[HISS] rhombohedral scandium copper sulfide ScCuS2 (R-3m): theoretical energy band gap = 2.91 eV; vs experiment: ScCuS2 (P3m1): band gap = 2.05 eV (powder, diffuse reflection spectroscopy)
[HSEsol+SOC] monoclinic HfS2Se4TiZr (Cm): theoretical energy band gap = 0.62 eV
[HISS] InGa3P3As (R3m), on the lattice of InGa3P3Sb: theoretical energy band gap = 1.71 eV
[HSE12s] tetragonal intermetallic TiPtHg (P4/nmm): theoretical energy band gap = 0.00 eV
[DFT (r2SCAN)] rhombohedral ordered In0.6Al0.4P0.4Sb0.6 (R3m), +1.5% uniaxial strain along [1-100]: theoretical energy band gap = 0.00 eV
[DD-r2SCANH] beta-V2O5 (P21/m), +2.4% biaxial strain in the (001) plane, other dimensions held: theoretical energy band gap = 3.12 eV; vs experiment: unstrained V2O5 (Pmmn): band gap = 2.3 eV
[DFT (r2SCAN)] AgSc2Au (Fm-3m): theoretical energy band gap = 0.00 eV
[HSE12s] tetragonal intermetallic Ag3Pt4Zn (I4/mmm), on the lattice of Mg3Pt4Zn: theoretical energy band gap = 0.00 eV
[hybrid DFT (HSE06)] Zr2ZnN (C2/m): theoretical energy band gap = 0.00 eV
[hybrid DFT (HSE06)] monoclinic tin silicide SnSi5 (C2/m): theoretical energy band gap = 0.83 eV
[LAK] InAg3 (Pmmm): theoretical energy band gap = 0.00 eV
[hybrid DFT (HSE06)] cubic intermetallic TiPdPb (F-43m), on the lattice of TiPdSn: theoretical energy band gap = 0.63 eV
[GW (G0W0 from HSE06)] elpasolite Cs2CuF6K, -1.6% biaxial strain in the (111) plane: theoretical energy band gap = 6.68 eV
[vdW-DF-C09] rhombohedral intermetallic Pt2Cu3 (R-3m): theoretical energy band gap = 0.00 eV
[hybrid DFT (HSE06)] tetragonal barium platinum arsenide BaPt2As (I-42d): theoretical energy band gap = 0.00 eV
[DFT-PBEsol] monoclinic niobium sulfide Nb2S5 (C2/m): theoretical energy band gap = 0.00 eV
[HISS+SOC] orthorhombic LaNaSSe2Sr (Cmcm): theoretical energy band gap = 2.78 eV
[BEEF-vdW] monoclinic palladium telluride PdTe5 (P2/m): theoretical energy band gap = 0.00 eV
[SG4] trigonal BiSBr (bismuth sulfobromide) (P3m1): theoretical energy band gap = 1.62 eV; vs experiment: BiSBr (Pnma): optical gap = 1.96 eV (optical absorption)
[PBEsol+SOC] Ta3Pd2 (I4/mmm): theoretical energy band gap = 0.00 eV
[hybrid DFT (HSE06)] rhombohedral AgAlS2 (silver aluminum sulfide) (R3m): theoretical energy band gap = 2.71 eV; vs experiment: AgAlS2 (I-42d): band gap = 3.13 eV (single crystal, room-temperature gap)
[TPSSh] tetragonal ordered In0.4Ga0.2Al0.4As (I-4m2): theoretical energy band gap = 1.21 eV
[r2SCAN+rVV10] Cu2AlBSe4 (I-4), +3% uniaxial strain along [001], other dimensions held: theoretical energy band gap = 1.62 eV
[TASK] CaIrO3-type magnesium metasilicate: theoretical energy band gap = 7.60 eV; vs experiment: MgSiO3 (enstatite, Pbca): band gap = 8.8 eV (300 K, normal-incidence specular reflectance)